Computed values

As measured, BaEu2ZnO5 (Pnma) has a volume of 14.48 Å³/atom (diffraction). Within r²SCAN+D4, BaEu2ZnO5 in Pnma is found to have a volume of 14.4 Å³ per atom.

As measured, KO2 (I4/mmm) has a volume of 18.16 Å³/atom (diffraction). Within BLYP, tetragonal KO2 in I4/mmm is found to have a volume of 18.3 Å³ per atom.

Within vdW-DF-cx, cubic cesium calcium chloride is found to have a volume of 30.9 Å³ per atom.

In experiments on Ni4B3 (Pnma), the volume is 8.36 Å³/atom (diffraction). Ni4B3 in Pnma was studied in revPBE+D3, where its volume equals 8.1 Å³ per atom.